DFT results

compound	symmetry	method	compression modulus [GPa]	experiment
CaZn7O8	P3m1	r2SCAN	136	-
Y₄Te₇	C2/m	r2SCAN+rVV10	43	-
BiScTe₃	R3m	r2SCAN+rVV10	31	-
Sr3(BO3)As	P63/mmc	r2SCAN+rVV10	61	-
Sc₂AgSi₂	P4/mbm	r2SCAN	104	-
Ca₃RhC₄	C2/m	r2SCAN	73	-
SrZr₄Te₈	C2/m	PBEsol	27	-
KAlMo₂O₈	P3̄m1	r2SCAN	44	-
Co₃Si	P6₃/mmc	r2SCAN	216	-
Sc₂TeI₂	R3̄m	r2SCAN+D4	24	-
Y₂Ge	Cmcm	r2SCAN	63	-
LiNiMnO₄	Imma	r2SCAN+U	139	-
ScCu₄Hg	F4̄3m	r2SCAN	132	-
Y₃Au₄Ga₇	Immm	r2SCAN	97	-
Ti₂AlB₂	Cmmm	r2SCAN	178	-
Nb₄GaC₃	P6₃/mmc	r2SCAN+rVV10	236	-
Ba2ZnSi2O7	C2/c	r2SCAN	85	-
PrThPd6	Fm-3m	r2SCAN	138	-
ZnGaON	Pmc2₁	r2SCAN	160	-
Heusler Pd₂TiIn	-	r2SCAN	158	-
TiNb₃B₈	P6/mmm	r2SCAN	287	-
CaMn₂Bi₂	P3̄m1	r2SCAN	42	bulk modulus 38.6 GPa (trigonal La2O3-type, single crystal, 296 K, single-crystal XRD compression curve)
Zn₄V₂O₉	P2₁	r2SCAN+U	111	-
Cu2ZnGeSeS3	Cm	r2SCAN	79	-